First-principles data

ZnBi2O6 (Pmn21) by r2SCAN => unit-cell parameter a 7.862 angstrom, b lattice parameter 5.739 angstrom, c-axis length 5.324 angstrom, calculated density 8.009 g/cm^3, mean nearest-neighbour distance 2.078 angstrom, mean interatomic distance between zinc and its 6 nearest neighbouring atoms 2.137 angstrom
WMo4 (C2/m) by r2SCAN => unit-cell parameter a 13.01 angstrom, b lattice parameter 4.457 angstrom, c-axis length 2.734 angstrom, β (conventional cell) 98.03 °
Ge3 Si7 Sn2 (P3m1, No. 156) by PBEsol => unit-cell parameter a 3.998 angstrom, c-axis length 19.75 angstrom
Ag3Sb (Pmm2) by LDA (remark: doubtful: the k-mesh, or the interpolation on it, may be too coarse) => unit-cell parameter a 3.240 angstrom, b lattice parameter 4.592 angstrom, c-axis length 4.920 angstrom; vs expt.: a = 3.008, b = 4.828, c = 5.214 Å (on the paper's own axes)
hydrophilite (CaCl2), Cl-site S, x_S = 25% by PBEsol => unit-cell parameter a 5.910 angstrom, b lattice parameter 6.529 angstrom, c-axis length 4.146 angstrom, average distance from the dopant site to its 3 nearest neighbors 2.783 angstrom, relative change in volume per atom -2.687 %
B2 TiRu, Ti-site W, x_W = 6.25% by r2SCAN => unit-cell parameter a 3.071 angstrom, average distance from the dopant site to its 8 nearest neighbors 2.652 angstrom, relative change in volume per atom 0.113 %
Ca1 In2 (Cmcm, No. 63), In-site Pb, 6.25% Pb-doped, under +1% (10-10) epitaxial strain by PBEsol => unit-cell parameter a 4.923 angstrom, b lattice parameter 8.467 angstrom, c-axis length 7.714 angstrom, average distance from the dopant site to its 10 nearest neighbors 3.298 angstrom, relative change in volume per atom 0.887 %
As1 Br3 Y2 (P4/mmm, No. 123) by PBEsol => unit-cell parameter a 5.671 angstrom, c-axis length 5.519 angstrom